Calculated properties

Within optPBE-vdW, CrV3Zr4Ge4 in C2/m (pressure: 5 GPa) is found to have a V/N of 16.4 Å³/atom.

Mg2Sr3BaAs2P2 in Cm was studied in r²SCAN, where its avg. distance from As to its 2 NNs equals 2.840 Å and its avg. distance from P to its 2 NNs equals 2.594 Å.

BaPtAlSn2 in Imm2 was studied in MACE-MPA-0 (machine-learned potential), where its arithmetic mean of the Voigt and Reuss shear moduli equals 24.95 GPa, its polycrystalline Young's modulus (Hill) equals 64.99 GPa, its Hill-averaged Poisson ratio equals 0.302, its polycrystalline P-wave velocity equals 3.390 km s⁻¹, its transverse sound velocity vt of the polycrystalline aggregate equals 1.805 km s⁻¹ and its θD from elastic constants equals 203.0 K.

Within r²SCAN, Sn2CdPbTe4 in P2/m (uniaxial strain ε = -0.8% along [001]) (remark: without LO-TO splitting) is found to have a highest Γ-point phonon frequency of 116 cm⁻¹.

NaBC in P63/mmc ((0001)-plane biaxial strain: -1.5%) was studied in r2SCAN+D3(BJ)-ATM, where its wavenumber of the lowest-lying optical phonon at the Brillouin zone centre (negative if imaginary) equals 166.4 cm⁻¹.

Within GGA-PBEsol, Cu3HfSe2S2 in Cmm2 is found to have a polycrystalline P-wave velocity of 3.234 km s⁻¹, a transverse sound velocity vt of the polycrystalline aggregate of 1.770 km s⁻¹ and a θD from elastic constants of 212.5 K.

Ga2Au3Ba in P6/mmm was studied in HSE06, where its bulk modulus K equals 66 GPa.

Al2PAs in P3m1 was studied in PET-OMAD-S (machine-learned potential) (remark: without LO-TO splitting), where its highest Γ-point phonon frequency equals 409 cm⁻¹.

Within rVV10, Ti3S3Se2Te in Cm is found to have an E_f of -1.19 eV/atom.

Within PET-OMat-S (machine-learned potential), Al3CuFe2 in P4/mmm is found to have an arithmetic mean of the Voigt and Reuss shear moduli of 83.45 GPa, a polycrystalline Young's modulus (Hill) of 210.6 GPa, a C11 of 223.0 GPa, a C12 of 120.9 GPa, a C13 of 111.3 GPa and a C33 of 197.5 GPa.

Within WC, PdInSb in P3m1 is found to have a DOS within ~0.2 eV of EF of 0.444 states/eV per atom and a mean carrier speed at the Fermi energy of 9.079 10⁵ m/s.

TiNi2 in Cmcm (+2% uniaxial strain along [010]) was studied in MEAM (force field) (remark: doubtful: it relaxed to a cell whose proportions differ from the given one's by over 8%; without LO-TO splitting), where its highest Γ-point phonon frequency equals 302 cm⁻¹.

Within PET-OMat-S (machine-learned potential), HgCdZn2S3Se in Amm2 ((100)-plane biaxial strain: +1.5%) is found to have a wavenumber of the lowest-lying optical phonon at the Brillouin zone centre (negative if imaginary) of 31.81 cm⁻¹.

Within MACE-MPA-0 (machine-learned potential), B19 IrMo in Pmma ((001)-plane biaxial strain: -2%) (remark: without LO-TO splitting) is found to have a highest Γ-point phonon frequency of 231 cm⁻¹.

Al2Te2BrI in Cm was studied in optPBE-vdW (remark: doubtful), where its electron band mass equals 0.38 m₀.

CaSr2SbBrCl2 in P4/mmm was studied in GGA-PBEsol, where its calculated bandgap equals 1.42 eV.

TiPd3 in I4/mmm was studied in PET-OMat-S (machine-learned potential), where its V/N equals 15.2 Å³/atom. As measured, TiPd3 (Pm-3m) has a volume of 13.94 Å³/atom (diffraction).

Within HSE06, Cu5Co in Cmmm is found to have a magnetic moment of 0.32 μ_B/atom.

WMoRu3Ag3 in Amm2 (on the lattice of WMoRu3Ir3) was studied in GGA-PBEsol, where its DOS within ~0.2 eV of EF equals 0.640 states/eV per atom.

K2RbFrOCl2 in I4mm was studied in GGA-PBEsol, where its electron band mass equals 0.38 m₀.

KRbSe in P4/nmm was studied in PET-OMat-S (machine-learned potential), where its E_f equals -1.05 eV/atom.

Within HSE06+D3(BJ), TiTeSe4 in C2/m is found to have a V/N of 23.2 Å³/atom.

RbScO2 in P4/nmm (at 3 GPa) was studied in r2SCAN+D3(BJ), where its V/N equals 16.6 Å³/atom. Measurements on RbScO2 (P63/mmc) at ambient pressure find a volume of 14.63 Å³/atom (diffraction).

HgK4Sb2 in R-3m was studied in GGA-PBEsol (remark: doubtful), where its average high-frequency dielectric constant equals 5.608 and its long-wavelength index of refraction (isotropic average) equals 2.368.

IrGaGe in F-43m (on the lattice of CoGaGe) was studied in r²SCAN, where its nearest-neighbor distance averaged over all atoms equals 2.419 Å and its average of the 8 shortest interatomic distances from the Ir site equals 2.419 Å.

Zn4Au2PtRh5 in I4/mmm was studied in SOGGA, where its V/N equals 13.9 Å³/atom.

Ti3TaC2Si2 in Pmm2 was studied in SevenNet-l3i5 (machine-learned potential), where its E_f equals -0.38 eV/atom.

AlGa2InSb4 in I-42m was studied in GGA-PBEsol, where its E_f equals -0.10 eV/atom.

Within GGA-PBEsol, B2NP in I-42d is found to have an electron band mass of 0.33 m₀.

AlInTe3 in R32 was studied in PET-OMAD-S (machine-learned potential) (remark: without LO-TO splitting), where its highest Γ-point phonon frequency equals 253 cm⁻¹.

Zn2InGa3O8 in R-3m was studied in LDA, where its calculated bandgap equals 2.10 eV.

Within optB88-vdW+U, Sr2MnSeO6 in I4/m (remark: not the ground state) is found to have a magnetic moment of 0.30 μ_B/atom.